First-principles data

Compound  Symmetry  Case  Theory  Remark  Result  expt.
orthorhombic MgRuSn  Pmmm  -  DFT (LDA)  -  formation enthalpy -0.14 eV/atom  -
tetragonal ordered Sr0.5Ca0.5MoO4  I-4  -  PET-OMAD-S (machine-learned potential)  -  isotropic shear modulus μ (Hill approximation) 33.64 GPa; Young's modulus (Voigt–Reuss–Hill average) 87.73 GPa; ω_max(Γ) of the simulation cell 871.0 cm^-1; mixing energy relative to CaMoO4 and SrMoO4 in the I41/a structure 6.863 meV/atom; isotropic Poisson ratio (VRH) 0.304; polycrystalline longitudinal elastic wave velocity v_l 5.112 km/s  -
K2Ca2SbAs  P4mm  -  DFT (PBEsol)  -  static relative permittivity 15.2  -
trigonal ordered HfSSe0.5Te0.5  P3m1  using the Ti2S2SeTe cell parameters  rVV10  without LO-TO splitting  highest optical phonon frequency at Γ 337 cm^-1  -
ZrS2  R-3m  +3% biaxial strain in the (0001) plane, other dimensions held  evGW0@r2SCAN  -  theoretical band gap 2.09 eV  unstrained ZrS2 (phase not stated): band gap = 1.7 eV (bulk)
monoclinic Br3CaIK2  Cm  -  DFT (PBEsol)  -  isotropic shear modulus μ (Hill approximation) 8.84 GPa; Young's modulus (Voigt–Reuss–Hill average) 22.34 GPa; ω_max(Γ) of the simulation cell 200.7 cm^-1; mixing energy relative to K2CaBr4 and K2CaI4 in the C2/m structure -2.736 meV/atom; isotropic Poisson ratio (VRH) 0.263; polycrystalline longitudinal elastic wave velocity v_l 2.849 km/s  -
orthorhombic SSeTe4Zn6  I222  (010) plane strained biaxially by -1.6%  DFT (PBEsol)  -  lowest optical phonon frequency at Γ (imaginary shown as negative) 41.71 cm^-1  -
orthorhombic AuSbSr2  Amm2  -  DFT (LDA)  -  lowest optical phonon frequency at Γ (imaginary shown as negative) 57.78 cm^-1  -
trigonal N2SZr2  P-3m1  -  hybrid DFT (HSE06)  -  theoretical band gap 1.45 eV  N2SZr2 (P63/mmc): optical gap = 2.9 eV (film, nanostructure, 99 nm, ellipsometry)
tetragonal AlCo2Si  P4/mmm  -  DFT (r2SCAN)  -  lowest optical phonon frequency at Γ (imaginary shown as negative) 204.5 cm^-1  -
NiIn2  P4/mmm  -  hybrid DFT (HSE06)  -  Debye temperature from elastic constants 273.6 K  -
Sc4HfTiIr6  C2/m  -  hybrid DFT (HSE06)  -  theoretical band gap 0.00 eV  -
orthorhombic CaO2  Immm  under 5 GPa  DFT (PBEsol)  -  lowest optical phonon frequency at Γ (imaginary shown as negative) 241.2 cm^-1  -
rhombohedral I3SnTl  R-3  -  DFT (LDA)  -  bulk modulus 17 GPa  -
rhombohedral F4HLi5  R-3m  (0001) plane strained biaxially by +3%  DFT (r2SCAN)  -  perpendicular strain ε_⊥ along the (0001) normal -0.946 %  -
Hf3Pb  Pm-3m  -  HISS  -  theoretical band gap 0.00 eV  -
trigonal Pt2S2Se4Ti  P3m1  (0001) plane strained biaxially by -1%  rVV10  -  electronic density of states near the Fermi level (within about 0.2 eV) 0.276 states/eV per atom; strain energy 1.973 meV/atom; average in-plane stress (tensile positive) -1.492 GPa  -
rhombohedral MnO6Sn2Zn  R3  -  rigid-ion Morse (force field)  -  bulk modulus 139 GPa  -
tetragonal AgGa2LaZn  I-4m2  -  hybrid DFT (HSE06)  -  volume 20.6 Å³/atom  -
tetragonal ordered MgS0.5Se0.5  P-4m2  (100) plane strained biaxially by +1%  DFT (PBEsol)  without LO-TO splitting  highest optical phonon frequency at Γ 324 cm^-1  -
1T-HfS2  P-3m1  -1.5% strain applied along the [11-20] axis  rev-vdW-DF2  -  strain energy 2.298 meV/atom; uniaxial stress (+ tensile, − compressive) -2.150 GPa  -
tetragonal AgAl2Cu  I-4m2  -  HSEsol  -  bulk modulus 108 GPa  -
Pb2SnSTe2  P3m1  at 1.5 GPa  LAK  -  volume 33.4 Å³/atom  -
cubic OScY3  Pm-3m  -  DFT (r2SCAN)  -  formation enthalpy -1.21 eV/atom  -
tetragonal ordered Hf0.5Ti0.5O2  I41md  +2.4% strain applied along the [001] axis  DFT (r2SCAN)  without LO-TO splitting  highest optical phonon frequency at Γ 811 cm^-1  -
rhombohedral BeSeTeZn  R3m  -  DFT (PBEsol)  -  lowest optical phonon frequency at Γ (imaginary shown as negative) 60.66 cm^-1  -
Pd3Zn  Pm-3m  -0.75% biaxial strain in the (001) plane  DFT (r2SCAN)  -  electronic density of states near the Fermi level (within about 0.2 eV) 0.983 states/eV per atom; mean magnitude of the group velocity on the Fermi surface 3.716 10⁵ m/s; strain energy 0.517 meV/atom; average in-plane stress (tensile positive) -0.743 GPa  -
cubic AlCu2Ir  F-43m  -  DFT (LDA)  -  electronic density of states near the Fermi level (within about 0.2 eV) 0.357 states/eV per atom; mean magnitude of the group velocity on the Fermi surface 7.155 10⁵ m/s  -
tetragonal O3PbTi  -  -1% strain applied along the [100] axis  GW (G₀W₀@PBEsol)  -  theoretical band gap 3.78 eV  -
rhombohedral Al3As3Ga4Sb4  R3m  -  TASK  -  theoretical band gap 0.34 eV  -
orthorhombic BrCN  Pmmn  under 6 GPa  PET-OMat-S+D3(BJ) (machine-learned potential)  -  lowest optical phonon frequency at Γ (imaginary shown as negative) 86.77 cm^-1  -
tetragonal ordered Mg0.5Zn0.5O  P4/mmm  under 15 GPa  DFT (PBEsol)  -  volume 8.9 Å³/atom  -